formula	symmetry	system	theory	remark	result	lab value
Rh2Ga2Sn	P-3m1	-	optB86b-vdW	-	N(E) within ~0.2 eV of E_F 0.564 states/eV per atom	-
TaNbSb2	Pmm2	-	r2SCAN+SOC	-	E_form -0.11 eV per atom	-
Zr5Zn	P4/mmm	-	DFT-LDA	without LO-TO splitting	highest-frequency Γ mode without LO–TO splitting 207 cm^-1	-
AlSc2Zr	P4/mmm	keeping the MgSc2Zr lattice	r2SCAN meta-GGA	-	basal-plane ρλ 14.08 10⁻¹⁶ Ω m²; (ρλ)_c 27.14 10⁻¹⁶ Ω m²	-
AgInC4N4	P-43m	under 3 GPa pressure	B3PW91	-	calculated smallest direct gap 5.996 eV	-
ordered Cd0.5Zn0.5Ga2O4	R3m	-	r2SCAN meta-GGA	-	calculated smallest direct gap 1.513 eV	-
YScCdAg	P4mm	-	TPSS	doubtful: it includes the strain energy of another functional's geometry	E_form -0.30 eV per atom	-
Hf2N2Se	P63/mmc	-	DFT-LDA	-	volume 14.3 Å^3/atom	-
TiCo3Ga4	P4/mmm	-	GGA-PBEsol	-	bulk modulus 175 GPa	-
TlF	P4/nmm	at 2 GPa	r2SCAN+rVV10+SOC	-	volume 18.9 Å^3/atom	TlF (P4/nmm) at ambient pressure: volume 21.91 Å³/atom (diffraction)
ordered In0.4Al0.6As0.6P0.4	Imm2	-	SevenNet-0 (machine-learned potential)	without LO-TO splitting	highest-frequency Γ mode without LO–TO splitting 377 cm^-1	-
Cd4BeS4Se	R3m	-	PET-OMat-S (machine-learned potential)	without LO-TO splitting	highest-frequency Γ mode without LO–TO splitting 598 cm^-1	-
TaW2MoCo2	Fmm2	keeping the TaNb2MoCo2 lattice	GGA-PBEsol	-	λ_e-ph 0.716; conduction-electron mean free path at 300 K 1.780 nm	-
ordered Mg0.5Hg0.5Se	P-4m2	ε_biax = +3.6% in the (001) plane, all other strains zero	HSE06 hybrid DFT	-	calculated smallest direct gap 1.314 eV; E(ε) − E(0) 22.92 meV/atom; mean biaxial stress (tension positive) 3.370 GPa	-
Hf2ZrN	Cmmm	+2.4% uniaxial strain along [010], other dimensions held	HSE06 hybrid DFT	-	calculated bandgap 0.00 eV	-
RbAg2AuS2	C2/m	biaxial ε_∥ = -0.8%, (010) plane	DD-RSH-CAM+SOC	-	calculated smallest direct gap 3.624 eV	-
LiFeF6	R-3	on the lattice of LiOsF6	r2SCAN meta-GGA	without LO-TO splitting	highest-frequency Γ mode without LO–TO splitting 677 cm^-1	-
MgMnCo2	P4/mmm	biaxial ε_∥ = -2.25%, (001) plane	DFT-LDA	-	net magnetization 0.83 μB/atom	-
ordered Sr0.5Ca0.5NbNO2	I4mm	-	MS1	doubtful	m_e* 0.65 m0	-
Heusler TiRu2Sn	Fm-3m	-	LDA (VWN)	-	N(E) within ~0.2 eV of E_F 0.150 states/eV per atom; average v_F 2.123 10⁵ m/s	-
KInCl3	R3	biaxial ε_∥ = -1%, (0001) plane	GGA-PBEsol	-	volume 30.7 Å^3/atom	-
TaRhSn	F-43m	-	PBEsol+DMFT	-	long-time d-shell moment in the paramagnet (maximum over sites) 0.000 μB; maximum equal-time d-shell moment 1.210 μB	-
SrCd2Si2	I4/mmm	-	GGA-PBEsol	-	density 5.611 g/cc; average nearest-neighbour interatomic distance 2.707 angstrom; unit-cell edge length a 4.501 angstrom; lattice constant c 10.77 angstrom; average of the 5 shortest interatomic distances from the Si site 2.641 angstrom	-
FeCo2Pt	P4/mmm	-	HISS	doubtful: it relaxed to a cell whose proportions differ from the given one's by over 8%	calculated bandgap 0.00 eV	-